Simulation summary

rhombohedral ordered Sn$_{0.75}$Ge$_{0.25}$O$_{2}$ (space group R$\bar{3}$) / MACE-MPA-0 (machine-learned potential) / mean atomic volume 10.8 A^3/atom
rhombohedral BiSbTe$_{3}$ (space group R3m) / PBE+D3(BJ) / mean atomic volume 32.5 A^3/atom
hexagonal SrTiO$_{3}$ (strontium titanate) (space group P6$_{3}$/mmc) / rigid-ion Morse (force field) / mean atomic volume 12.6 A^3/atom; vs measured: SrTiO3 (Pm-3m): volume = 11.91 Å³/atom (diffraction)
orthorhombic ordered Hf$_{0.25}$Ti$_{0.75}$O$_{2}$ (space group Amm2) / DFT-PBEsol / mean atomic volume 10.9 A^3/atom
Hf4S7Se (space group P3m1), -1.5% biaxial strain in the (0001) plane / PBE+D3(BJ) / mean atomic volume 21.5 A^3/atom
orthorhombic RePtS$_{2}$Te$_{2}$ (space group Imm2), +1% (100) biaxial strain / PET-OMat-S (machine-learned potential) / mean atomic volume 24.7 A^3/atom
hexagonal ScAuGe (space group P6$_{3}$mc), P = 5 GPa / PET-MAD-S 1.6 (machine-learned potential) / mean atomic volume 17.8 A^3/atom; vs measured: ScAuGe (P63mc) at ambient pressure: volume = 18.34 Å³/atom (diffraction)
Rb2GeS3 (space group C2/m) / MACE-MPA-0+D3(BJ) (machine-learned potential) / mean atomic volume 30.5 A^3/atom; vs measured: volume = 30.40 Å³/atom (296 K, diffraction)